Simulation summary

SevenNet-l3i5 (machine-learned potential) gives Tl3TiF6 (space group Fm-3m) a volume of 20.2 Å3/atom.

HSE06+D3(BJ)-ATM gives SnHf2O6 (space group C2) a theoretical minimum direct energy gap of 5.308 eV.

PET-MAD-S 1.6 (machine-learned potential) predicts that ordered Ge0.25Si0.75O2 (space group C2/m) (+1% [001] uniaxial strain) has a volume of 8.2 Å3/atom.

PBEsol gives FeMnPdNi (space group Pmmm) an average DOS within approximately ±0.2 eV of the Fermi level of 0.966 states/eV per atom, a mean carrier speed at the Fermi energy of 3.305 10⁵ m/s, a spin polarization near EF of -58.47 % and a maximum site-projected spin moment of 3.798 μ_B.

LDA predicts that NbPt3Se8 (space group P2/m) has a theoretical band gap of 0.00 eV.

rev-vdW-DF2 predicts that AlB7P8 (space group Pmm2) has a volume of 16.9 Å3/atom.

PBEsol gives Mn2PtNi5 (space group Pmmm) (+2% [100] uniaxial strain) an average DOS within approximately ±0.2 eV of the Fermi level of 1.069 states/eV per atom, a spin polarization near EF of 12.30 %, a maximum site-projected spin moment of 3.123 μ_B, a strain energy of 2.383 meV/atom and a σ (uniaxial, tension positive) of 3.654 GPa.

PBEsol predicts that BaTiNi2Sb2 (space group R3m) (+1% [0001] uniaxial strain) has an average strain perpendicular to the loading direction of -0.265 %.

rev-vdW-DF2 predicts that ordered CdTe0.5S0.5 (space group P4/mmm) (remark: doubtful) has an average DOS within approximately ±0.2 eV of the Fermi level of 0.236 states/eV per atom.

r2SCAN predicts that Ru2CoNiSi8 (space group R-3m) (remark: doubtful: it includes the strain energy of another functional's geometry) has a formation energy per atom of -0.33 eV/atom.

PBE predicts that ScY2AlO6 (space group R3) has a volume of 12.4 Å3/atom.

vdW-DF-C09 predicts that MgZn3O4 (space group P3m1) has a theoretical minimum direct energy gap of 1.166 eV. When MgZn3O4 (alloy, P63mc) is measured, the band gap is 3.83 eV (film, optical absorption).

PBEsol gives a two-dimensional structure of Sb2S3 an ionization energy of 5.38 eV.

r2SCAN predicts that BiCuSeO (space group P4/nmm) (at 5 GPa) (remark: without LO-TO splitting) has a highest phonon wavenumber at q = 0 (without LO–TO splitting) of 444 cm^-1.

PBE predicts that Nb3MoSi4 (space group Pm) has a formation energy per atom of -0.48 eV/atom.

LDA (VWN) gives RbBr (space group Pm-3m) ((001) in-plane biaxial strain of +2%) a theoretical band gap of 3.88 eV. When unstrained RbBr (rock salt, Fm-3m) is measured, the band gap is 7.2 eV (mostly low-temperature values).

GW (G0W0 from PBE) gives rutile MgF2 (-4.5% [100] uniaxial strain, lateral dimensions fixed) a theoretical band gap of 11.72 eV. Experiment gives unstrained MgF2 (P42/mnm) a band gap of 12.2 eV.

HSE06 predicts that BaSrTi2O6 (space group P4/mmm) has a theoretical minimum direct energy gap of 3.298 eV. Measurements on BaSrTi2O6 (alloy, Pm-3m) find a smallest direct gap of 3.96 eV (film, optical transmittance).

LDA gives W6C5 (space group C2/m) (+1.5% [100] uniaxial strain, lateral dimensions fixed) a mean distance to the closest neighbouring atom of 2.141 Å, a shortest W–neighbor distance in the first coordination shell of 2.117 Å and a largest W–ligand distance in the first coordination shell of 2.295 Å.

PBE predicts that KMgLaTeO6 (space group F-43m) has a formation energy per atom of -2.15 eV/atom.

WC predicts that CaPbF4 (space group P4/mmm) has a theoretical band gap of 4.42 eV.

HSE06@PBE gives Pb6W2O10Br3Cl (space group Amm2) (+2% uniaxial strain along [001]) a theoretical minimum direct energy gap of 3.925 eV.

GFN1-xTB (tight binding) gives ordered Ga0.75Al0.25P (space group P3m1) a volume of 22.2 Å3/atom.

optB88-vdW predicts that Hg3S2Te (space group P3m1) has a volume of 28.7 Å3/atom.